[DFT-PBEsol] hexagonal PtNi7 (P-6m2, No. 187), biaxial ε∥ = -1.2%, (0001) plane: average DOS within approximately ±0.2 eV of the Fermi level = 1.814 states/eV per atom, spin polarization around the Fermi energy = -78.14 %, highest spin moment of any atom = 0.722 μB, elastic strain energy = 4.263 meV per atom, average in-plane normal stress (+ tensile, − compressive) = -5.694 GPa
[DFT (r2SCAN)] tetragonal Au3Ni5 (I-4m2, No. 119): net magnetic moment μ = 0.4 μB per atom
[DSH] rhombohedral MgSc2GeO6 (R3, No. 146), in the unit cell of MgSc2HfO6: calculated smallest valence-to-conduction band gap at the same k-point = 6.548 eV
[DFT-PBEsol] tetragonal V5CuFe4 (P4/mmm, No. 123): a-axis lattice constant = 2.739 angstrom, c-axis lattice parameter = 15.46 angstrom, density = 7.760 g cm⁻³, nearest-neighbor distance averaged over all atoms = 2.447 angstrom
[r²SCAN+D3(BJ)] trigonal Ga7AlTeSe7 (P3m1, No. 156), at 1 gigapascals: mean atomic volume = 24 Å3/atom
[DFT-PBEsol] rhombohedral SrNiSb2O6 (R3, No. 146): net magnetic moment μ = 0.2 μB per atom
[MACE-MPA-0 (machine-learned potential)] Hf5ZrO3 (R3) (remark: without LO-TO splitting): highest-frequency Γ mode without LO–TO splitting = 322 cm^-1
[MACE-MPA-0 (machine-learned potential)] AgCu3Au3In (P-6m2), at 3 GPa: mean atomic volume = 16 Å3/atom
[DFT (r2SCAN)] Pb3SnTi2O9 (P4/mmm), at 1.5 GPa: a-axis lattice constant = 3.985 angstrom, c-axis lattice parameter = 11.90 angstrom, density = 8.613 g cm⁻³, nearest-neighbor distance averaged over all atoms = 2.128 angstrom
[DFT (LDA)] monoclinic NaHSe (C2/m, No. 12) (remark: doubtful: it relaxed to a cell whose proportions differ from the given one's by over 8%): absorption edge at α = 10 μm⁻¹ = 3.429 eV, reflectivity R(λ = 589 nm) = 14.27 %, index of refraction n for 589 nm light = 2.214, extinction coefficient k at 589 nm = 0.017, index of refraction n for 193 nm light = 1.517, extinction coefficient k at 193 nm = 1.196
[DFT (r2SCAN)] orthorhombic RhAgCu5Al (Pmm2, No. 25): longest Ag–neighbour distance in the first coordination sphere = 2.725 angstrom
[TPSSh] CsHgSbCl6 (P312): mean atomic volume = 37 Å3/atom
[evGW@r²SCAN] trigonal CsAlAsH (P3m1, No. 156): calculated band gap = 3.5 eV
[DFT (r2SCAN)] rhombohedral Sr8TiRuO12 (R-3, No. 148): density = 5.285 g cm⁻³, nearest-neighbor distance averaged over all atoms = 2.216 angstrom, a-axis lattice constant = 9.771 angstrom, c-axis lattice parameter = 11.88 angstrom, average nearest-neighbor distance at the 6-coordinate Ti site = 2.008 angstrom
[DFT (r2SCAN)] triclinic Zr6RuS (P-1, No. 2): ΔHf = -0.5 eV/atom
[rVV10] SnSe (P21/m), -2% uniaxial strain along [100]: hole eff. mass (directional harmonic avg.) = 0.104 mₑ, elastic strain energy = 0.811 meV per atom, stress along the uniaxial loading direction (positive for tension) = -0.469 GPa [experiment: unstrained SnSe (orthorhombic Pnma (layered, black-phosphorus-like)): hole mass = 0.2 m_e (Shubnikov-de Haas oscillations)]